DFT results

| crystal | symmetry | method | K0 [GPa] | measured |
|---|---|---|---|---|
| GdRhPdSn | F4̄3m, no. 216 | PBE | 116 | - |
| CoMnO₃(OH) | Pm, no. 6 | r2SCAN+U | 195 | - |
| GdBi(PO4)2 | I-4m2 | r²SCAN | 136 | - |
| ScCuC | F4̄3m, no. 216 | r²SCAN | 157 | - |
| CsBSe3 | P21/c | r²SCAN | 15 | - |
| monoclinic NaN₃ | - | r2SCAN+rVV10 | 30 | bulk modulus 17.56 GPa (equation of state) |
| K₂ReBr₆ | I4/m, no. 87 | r2SCAN+rVV10 | 18 | - |
| NbO₂ | P2₁/c, no. 14 | r²SCAN | 229 | NbO2 (distorted rutile (alpha), I41/a): bulk modulus 230 GPa (powder, equation of state from x-ray diffraction) |
| NaNi₃O₆ | C2/m, no. 12 | r2SCAN+rVV10 | 79 | - |
| Sr₃Fe₂O₅Cl₂ | I4/mmm, no. 139 | r²SCAN | 73 | - |
| Mg₆As₂O₁₁ | P1̄, no. 2 | PBE | 119 | - |
| K₂LiAs₃Te₃O₁₈ | P3, no. 143 | r2SCAN+rVV10 | 58 | - |
| TlSbTe₂ | P1̄, no. 2 | r2SCAN+rVV10 | 22 | - |
| RbHgScF₆ | Pmmm, no. 47 | r2SCAN+rVV10 | 34 | - |
| CaIr4Be2Zn2 | I4/mmm | r²SCAN | 151 | - |
| YSiTe | Pnma, no. 62 | r²SCAN | 56 | - |